Simulation summary

| crystal | space group | system | theory | remark | result | measured |
|---|---|---|---|---|---|---|
| BeLi2Br4 | No. 121 | - | HSE06 | - | volume 27 Å3/atom | - |
| RbAg2H2F | I4/mmm | - | HSE06 | - | E_form -0.5 eV/atom | - |
| Mg2C3 | Pnnm | +4.5% shear strain between [001] and [010] | r2SCAN | - | static dielectric constant ε0 10 | - |
| Ti4CN | No. 119 | - | PBEsol | - | ρλ along the c-axis 14.67 10⁻¹⁶ Ω m² | - |
| TiVInC | No. 187 | - | r2SCAN | - | room-temperature resistivity 46 μΩ·cm | - |
| TaWMo2P4 | No. 25 | - | vdW-DF-cx | - | near-Fermi-level density of states (DOS, window half-width ≈ 0.2 eV) 0.443 states/eV per atom | - |
| HfTi5W2Zn4 | I4/mmm | - | HSEsol | - | near-Fermi-level density of states (DOS, window half-width ≈ 0.4 eV) 0.602 states/eV per atom | - |
| ordered AlP0.25As0.25Sb0.5 | No. 160 | - | PBEsol | - | bulk modulus 63 GPa | - |
| ordered NaMgSb0.5P0.5 | No. 99 | 1/1 SL | PET-OMat-S (machine-learned potential) | - | volume 25 Å3/atom | - |
| Ga2TaAsO8 | Cmmm | -3.6% biaxial strain in the (010) plane | r2SCAN+D3(BJ)-ATM+SOC | - | E_strain 58.53 meV per atom; mean biaxial stress (tension positive) -27.59 GPa | - |
| Cd4Zn2Se3STe2 | No. 5 | - | PBE0-1/3 | - | calculated Eg^dir 2.496 eV | - |
| Ti2TaV3C4 | No. 5 | - | r2SCAN+SOC | - | near-Fermi-level density of states (DOS, window half-width ≈ 0.4 eV) 0.426 states/eV per atom; mixing energy relative to TiTa2C2 and TiV2C2 in the Immm structure 18.47 meV per atom | - |
| LaAgCdSb2 | No. 156 | - | DD-r2SCANH | - | calculated Eg^dir 1.043 eV | - |
| AgAlSe2 | No. 156 | -1.5% biaxial (0001) strain at constant perpendicular cell length | HSE06 | - | calculated band gap Eg 1.9 eV | unstrained AgAlSe2 (I-42d): band gap = 2.5 eV |
| In5GaAs6 | No. 21 | - | PBEsol | without LO-TO splitting | highest-frequency Γ mode without LO–TO splitting 236 cm⁻¹ | - |
| BaHfSiO5 | No. 15 | - | optB86b-vdW+U | - | conduction-band effective mass 0.80 m0 | - |
| MoSiC2 | No. 186 | - | SevenNet-l3i5 (machine-learned potential) | - | volume 12 Å3/atom | - |
| α-GeTe | No. 160 | (0001) biaxial strain, ε = +0.5% | r2SCAN | doubtful: two programs disagree under PBEsol | direction-averaged lattice contribution to the thermal conductivity at 300 K 3.179 W m-1 K-1; phonon thermal conductivity perpendicular to the c-axis at 300 K 3.900 W m-1 K-1; mean κ_lat of the monoisotopic crystal at T = 300 K 3.268 W m-1 K-1 | GeTe (rhombohedral, R3m): thermal conductivity = 3.37 W/(m K) (polycrystal, 7.8e+20 carriers per cm³, 298 K, lattice part); unstrained GeTe (R3m): thermal conductivity = 7 W/(m K) (300 K) |
| RuAgZn2 | P4/mmm | - | r2SCAN | - | ρλ perpendicular to the c-axis 11.76 10⁻¹⁶ Ω m²; ρλ along the c-axis 21.03 10⁻¹⁶ Ω m² | - |
| MnGe4S2Se3 | R3m | - | r2SCAN | not the ground state | conduction-band effective mass 0.45 m0 | - |
| PbGe3O8 | No. 65 | - | MN12-SX | - | calculated band gap Eg 2.1 eV | - |
| Sr4BaS5 | I4/mmm | - | PBEsol | - | conduction-band effective mass 0.43 m0 | - |
| AgGaSTe | No. 9 | - | r2SCAN+D3(BJ)+SOC | - | conduction-band effective mass 0.13 m0 | - |
| rock-salt NaBr | - | - | HSE06+BSE | - | n at 589 nm including e–h interaction 1.926 | refractive index = 1.642 (at 589 nm) |